1. PtPdTe2Se2 (space group Pm), at 0.5 GPa: DFT (PBE) longest center-to-vertex distance in the Se coordination polyhedron 2.661 angstrom, volume change -1.007 %
2. lanthanum gallate (LaGaO3) (space group Imma), +0.75% uniaxial strain along [001]: PBE+D3 conduction-band effective mass 0.39 mₑ
3. In4Al2As5Sb (space group Cm), +2% biaxial strain in the (100) plane, other dimensions held: r2SCAN meta-GGA elastic strain energy 9.420 meV/atom, average of the two in-plane principal stresses (tension taken as positive) 2.647 GPa
4. stannite copper zinc silicon sulfide (space group I-42m): DFT-LDA conduction-band effective mass 0.21 mₑ
5. CuPt-type In0.5Ga0.5As, +1% biaxial strain in the (0001) plane, other dimensions held: PET-OMAD-S (machine-learned potential) (remark: without LO-TO splitting) top zone-centre optical mode 236 1/cm
6. TiIr3O8 (space group P2/m), +3% uniaxial strain along [001], other dimensions held: SevenNet-0 (machine-learned potential) elastic strain energy 7.657 meV/atom, uniaxial stress σ (positive in tension) 7.292 GPa
7. Ga4Se3S (space group P3m1): DFT (PBE) directional harmonic mean hole mass ⟨1/mh*⟩⁻¹ 0.268 mₑ
8. calcite-type manganese carbonate, +1% uniaxial strain along [11-20]: DFT (PBEsol) cell volume per atom 10 A^3/atom [experiment: unstrained MnCO3 (R-3c): volume 10.29 Å³/atom (295 K, diffraction)]
9. InAl2P3 (space group P3m1): PET-OMAD-S (machine-learned potential) elastic constant C44 31.61 GPa, ν (Hill average) 0.293, HV (empirical estimate) 5.497 GPa, aggregate compressional wave velocity VP 6.152 km/s, polycrystalline shear wave velocity 3.327 km/s, Debye temperature derived from elastic moduli 394.4 K
10. ordered Hf0.5Zr0.5O2 (space group Pmmn), -1.6% biaxial strain in the (001) plane: DFT (PBE) conduction-band effective mass 1.05 mₑ
11. cubic cesium tin bromide, +1% biaxial strain in the (110) plane: GW (G0W0@PBEsol) calculated band gap 1.2 eV
12. diamond (carbon): TPSS calculated direct band gap 5.807 eV [experiment: smallest direct gap 7.3 eV (diamond, 298 K)]
13. BiVBr6, sheet: DFT (PBEsol) net spin moment 0.2 μ_B/atom
14. ditungsten carbide (W2C) (space group Pbcn): DFT (PBE) longest center-to-vertex distance in the C coordination polyhedron 2.133 angstrom
15. VSnZrSe6 (space group P3m1): MACE-MPA-0 (machine-learned potential) (remark: doubtful: it includes the strain energy of another functional's geometry) E_f -0.7 eV/atom
16. nickel disilicide (NiSi2) (space group Fm-3m), -1% uniaxial strain along [110]: PET-MAD-S 1.6 (machine-learned potential) (remark: without LO-TO splitting) top zone-centre optical mode 342 1/cm
17. Ge2SiC3 (space group P3m1): r2SCAN meta-GGA cell volume per atom 12 A^3/atom
18. ErVC2 (space group R-3m), on the lattice of ErNbC2: DFT (PBEsol) ⟨dNN⟩ 2.257 angstrom, V-site bond length averaged over the 6 nearest neighbours 2.187 angstrom
19. ordered In0.5Ga0.5Sb (space group Cm), P1 order: MACE-MPA-0 (machine-learned potential) Debye temperature derived from elastic moduli 205.8 K
20. TlInAsBr (space group Fmmm): DFT (PBE) longest center-to-vertex distance in the In coordination polyhedron 3.052 angstrom
21. B2NP (space group Cmm2): r2SCAN meta-GGA directional harmonic mean hole mass ⟨1/mh*⟩⁻¹ 0.499 mₑ
22. Ag3NiO3 (space group P42/mnm): r2SCAN meta-GGA calculated Eg sampled on the k-grid (possibly larger than the full-zone gap, set to 0 when less than 0.1 eV) 0.00 eV
23. NiMgZn2 (space group P4/mmm): revTPSS DOS near EF (about ±0.2 eV) 0.405 states/eV per atom
24. MoS2, sheet, +1% uniaxial strain along a shortest lattice vector: MACE-MPA-0 (machine-learned potential) wavenumber of the lowest-lying optical phonon at the Brillouin zone centre (negative if imaginary) 251.5 1/cm